Simulation summary

formula, space group, case, functional, remark, result, expt.
B20 MnSi (001), P2₁3, 6.7 Å thick, DFT-LDA, doubtful: it includes the strain energy of another functional's geometry, surface energy 2.83 J/m², -
chalcopyrite MgSiN₂ (110), I-42d, 8.1 Å thick, PBE0@PBE, -, CBM depth below vacuum 2.05 eV, -
TiNbGe₂Si₂, C2, -, DFT (PBE), doubtful: it includes the strain energy of another functional's geometry, enthalpy of formation -0.43 eV/atom, -
WMo₂ (001), Fmmm, 20.2 Å thick, PET-OMAD-S (machine-learned potential), -, surface energy 3.00 J/m², -
GeSSe, -, two-dimensional structure, PBE+D3(BJ), doubtful, CBM depth below vacuum 5.64 eV, -
K₄ZnAsP, R3m, -, PBE0@PBE, -, calculated band gap Eg 2.05 eV, -
WMoSe₄, Pmma, "neutral selenium monovacancy (next to 1 Mo and 2 W), 24-atom simulation cell, with respect to the elemental phases", rVV10, -, formation energy E_f 2.92 eV, -
α-CaF₂ (111), -, 9.4 Å thick, DFT (PBE), -, valence band maximum below the vacuum level 8.04 eV, "CaF2 (Fm-3m): ionisation energy 11.96 eV (printed as work function, counted from valence band top)"
CsPbBr₂Cl, P4/mmm, -, PET-OMAD-S (machine-learned potential), -, V/N 38.8 Å^3/atom, -
HfSiO₄ (110), F-43m, 11.7 Å thick, DFT-LDA, -, valence band maximum below the vacuum level 5.84 eV, -
W₂MoSi₆, C222, "niobium at the tungsten position, x_Nb = 25%", DFT (PBE), -, length of lattice vector a 4.653 Å; lattice parameter b 8.080 Å; c-axis lattice parameter 6.602 Å; mean distance between the dopant and its 10 nearest neighbours 2.653 Å; change in cell volume per atom 1.202 %, -
PtAl (110), P4/mmm, 9.1 Å thick, DFT (PBE), -, surface energy 0.83 J/m², -
AlGa₃Te₂SeS, P3m1, -, DFT-LDA, -, direction-averaged hole mass mh (harmonic mean) 0.309 m₀, -
PdNiAg₂ (110), Pmmm, 6.9 Å thick, DFT (PBE), -, net magnetic moment μ 0.17 μ_B/atom, -
NiCuAl2, P4/mmm, "(110) surface, 10.4 Å film", DFT (PBE), -, mean NN distance 2.494 Å; z_max − z_min of the slab's atomic positions 8.466 Å; minimum interatomic distance 2.412 Å, -
Hf₄TiSe₁₀, C2/m, "two-dimensional structure, 1 monolayer", r2SCAN+D3(BJ), -, enthalpy of formation -1.42 eV/atom, -
Ta₅NbC₃, Cm, "vanadium at the tantalum position (site 1 of 5), x_V = 10%", DFT-LDA, -, density of states within about 0.4 eV of the Fermi energy 0.367 states/eV per atom, -
HfZr₃C₃N, R3m, -, r2SCAN meta-GGA, -, density of states within about 0.4 eV of the Fermi energy 0.150 states/eV per atom, -
β-Ge₃N₄, -, "oxygen at the nitrogen position (site 1 of 2), 1 out of 16", MACE-MPA-0 (machine-learned potential), -, substitutional energy -1.79 eV, -
HfNb2VC4, R3m, "(11-20) surface, 6.3 Å film", DFT (PBE), -, density of states within about 0.2 eV of the Fermi energy 0.456 states/eV per atom, -
WMo₃Te₈, Pmm2, "neutral molybdenum monovacancy (site 2 of 3), cell size N_atoms = 24", r2SCAN+rVV10, -, average outward relaxation of the first-neighbor shell around the defect -0.060 Å; largest atomic shift in the host crystal 0.268 Å, -
chalcopyrite CdSnP2, I-42d, -, PET-MAD-S 1.6 (machine-learned potential), -, elastic stiffness constant C44 36.75 GPa; νH 0.314; longitudinal sound velocity vl (polycrystalline) 4.489 km s⁻¹; S-wave velocity of the polycrystalline material 2.339 km s⁻¹; Debye temperature from elastic constants 264.6 K, Debye temperature 264 K (chalcopyrite)
K₄NaCl₅, R-3m, -, PET-OMAD-S (machine-learned potential), -, enthalpy of formation -1.95 eV/atom, -
Li₄HfZrO₆, C2, -, MACE-MPA-0 (machine-learned potential), -, Voigt–Reuss–Hill shear modulus 65.26 GPa; Young's modulus (Voigt–Reuss–Hill average) 162.0 GPa; highest phonon frequency at q = 0 for the cell used in the calculation 696.1 cm^-1; formation energy referenced to the C2/c phases of Li₂ZrO₃ and Li₂HfO₃ 0.044 meV per atom; νH 0.241; longitudinal sound velocity vl (polycrystalline) 6.019 km s⁻¹, -
WS₂, P6₃/mmc, "two-dimensional structure, 5L", DFT-LDA, -, CBM depth below vacuum 4.34 eV, "WS2 (R3m): electron affinity 3.62 eV (film, 1 layer, inverse photoemission with UPS)"
Ta₂VC₃ (10-10), P-3m1, 10.8 Å thick, revPBE, -, workfunction 3.78 eV, -
P₂Se₃, P2₁/c, "two-dimensional structure, 1 monolayer", PBE+D3(BJ), -, CBM depth below vacuum 3.64 eV, -
MgZnRh₄O₈, F-43m, "neutral oxygen monovacancy (next to 3 Rh and 1 Zn), 28-atom simulation cell, with respect to the elemental phases", LAK, doubtful: it includes the strain energy of another functional's geometry, formation energy E_f 3.36 eV, -
rhombohedral MoS₂, -, "two-dimensional structure, 3L", DFT-LDA, doubtful, valence band maximum below the vacuum level 5.39 eV, "MoS2 (2H monolayer, P63/mmc): ionisation energy 6.02 eV (monolayer, UPS)"
BiSb₃S₂Te₄, Cm, "magnesium at the antimony position (site 3 of 3), 1 out of 9", vdW-DF-cx, doubtful: it includes the strain energy of another functional's geometry, substitutional energy -1.83 eV, -
Hf3TiS8, P2/m, "neutral Ti interstitial, 24-atom cell", DFT (PBE), "doubtful: the moment doesn't fit the electron count, so bands are partly filled on this k-mesh", net spin magnetic moment per cell 0.681 μB; max. atomic spin moment ms 0.194 μB, -
Ca₄Hf₃ZrS₁₂, Pm, -, MACE-MPA-0 (machine-learned potential), -, bulk modulus B 54 GPa, -